Simulation summary

| Crystal | Space group | Case | lab value | Functional | Remark | Mean atomic volume [Å³/atom] |
|---|---|---|---|---|---|---|
| Br4HgPbTl2 | C2/m, #12 | -2.25% (010) biaxial strain | - | PET-OMat-S (machine-learned potential) | - | 36.2 |
| AlIr2Mn | P4/mmm, #123 | - | - | PET-OMat-S (machine-learned potential) | - | 14.0 |
| beta-magnesium silicide | - | - | volume 21.34 Å³/atom (diffraction) | SevenNet-0 (machine-learned potential) | - | 21.5 |
| Ag3Pt | Pm-3m, #221 | - | - | AM05 | - | 16.1 |
| NbPt3Ru6Ta2 | C2/m, #12 | under 6 GPa | - | HSE06 | - | 14.3 |
| Al4BNAs4 | R3m | - | - | LDA | - | 17.8 |
| Cl3Cs2F2Zn | Amm2, #38 | - | - | LDA | doubtful: it relaxed to a cell whose proportions differ from the given one's by over 8% | 23.5 |
| Al2Bi4SnZn | I-42m, #121 | - | - | PET-OMAD-S (machine-learned potential) | - | 33.0 |
| Sr3AsCl3 | Pm-3m | - | - | PBEsol | - | 31.2 |
| A15 triniobium tin | - | under uniaxial strain of -2% in the [111] direction | unstrained Nb3Sn (Pm-3n): volume 18.42 Å³/atom (diffraction) | r2SCAN | - | 18.6 |
| LuRbS2 | P63/mmc, #194 | - | LuRbS2 (R-3m): volume 26.25 Å³/atom (293 K, diffraction) | HSE06 | - | 26.5 |
| Ag3CuSe6Si2 | P1, #1 | under 1.5 GPa | - | r2SCAN | - | 22.9 |
| BeTe (beryllium telluride) | P42/mnm, #136 | under 1 GPa | - | vdW-DF2 | - | 24.8 |
| As4BeCdGe2 | I-4, #82 | - | - | PBEsol | - | 22.2 |
| Al3As7B2Ga2 | R3m, #160 | - | - | r2SCAN | - | 20.3 |
| HfZr2 | P-6m2, #187 | - | - | AM05 | - | 22.0 |
| Co3GdPt2 | P6/mmm, #191 | - | - | HISS | - | 17.1 |
| C4PtSi4Sn | P3m1, #156 | +0.5% (11-20) biaxial strain | - | r2SCAN | - | 12.8 |
| CdIO2Sb | P21/m, #11 | - | - | AM05 | - | 20.6 |
| Mg2GeSiP4 | I-4 | - | - | PBEsol | - | 21.3 |
| AlLiSe4Zn2 | I-42m, #121 | - | - | vdW-DF2 | - | 25.1 |
| AuPtSi4Sr2Zn2 | C222, #21 | - | - | PET-OMat-S (machine-learned potential) | - | 19.1 |
| As6BaCa3Sr2 | R32, #155 | - | - | SCAN | - | 29.6 |
| H6KNa4Rb | C2/m, #12 | - | - | r2SCAN | - | 17.8 |